{"compound": "CsI3", "space_group": "R-3m", "method": "HSE06", "computed band-gap energy [eV]": 2.66, "experimental value": "CsI3 (Pnma): band gap 1.79 eV (single crystal)"}
{"compound": "Nb₂PtAu", "space_group": "P4/mmm, #123", "method": "PBEsol", "computed band-gap energy [eV]": 0.00}
{"compound": "Ta₄NbVC₃", "space_group": "P3m1, #156", "method": "PBEsol", "computed band-gap energy [eV]": 0.00}
{"compound": "CrAl₂Ga₂", "space_group": "Fmmm, #69", "method": "HISS", "computed band-gap energy [eV]": 0.00}
{"compound": "Cd₃Hg₃S₂Se₄", "space_group": "P1, #1", "method": "M06-SX", "computed band-gap energy [eV]": 0.93}
{"compound": "TiPt₂S₃Se₃", "space_group": "P3m1, #156", "system": "(0001) biaxial strain, ε = -1.5%", "method": "rVV10", "remark": "doubtful: the gap is so narrow that the bands may be crossed or inverted", "computed band-gap energy [eV]": 0.09}
{"compound": "YPdP", "space_group": "F-43m", "method": "evGW0@r²SCAN", "computed band-gap energy [eV]": 0.97}
{"compound": "ZrTiAg", "space_group": "P4/mmm, #123", "method": "HSE06", "computed band-gap energy [eV]": 0.00}
{"compound": "Pt₃Ru₃GeSi₂", "space_group": "P-62m, #189", "method": "r²SCAN+SOC", "computed band-gap energy [eV]": 0.00}
{"compound": "ilmenite-type MgGeO₃", "system": "-2% [0001] uniaxial strain", "method": "r²SCAN", "computed band-gap energy [eV]": 4.87, "experimental value": "unstrained MgGeO3 (Pbca): optical gap 5.68 eV (polycrystal, 295 K, diffuse reflectance)"}
{"compound": "LuTaC₂", "space_group": "R-3m, #166", "method": "HSE12", "computed band-gap energy [eV]": 0.00}
{"compound": "In₄SeS₃", "space_group": "Cm, #8", "method": "PBEsol+D3", "computed band-gap energy [eV]": 0.57}
{"compound": "B₃NP₂", "space_group": "Imm2, #44", "system": "-1.5% [010] uniaxial strain", "method": "GFN1-xTB (tight binding)", "computed band-gap energy [eV]": 2.09}
{"compound": "NaAg₃Cl₂I₂", "space_group": "C2, #5", "method": "SG4", "computed band-gap energy [eV]": 1.73}
{"compound": "MgLa2GeO6", "space_group": "R-3", "method": "PBEsol", "computed band-gap energy [eV]": 4.40}
{"compound": "Sr2LaFeO6", "space_group": "Fm-3m", "system": "on the lattice of Ba2LaFeO6", "method": "HSE06", "computed band-gap energy [eV]": 2.08}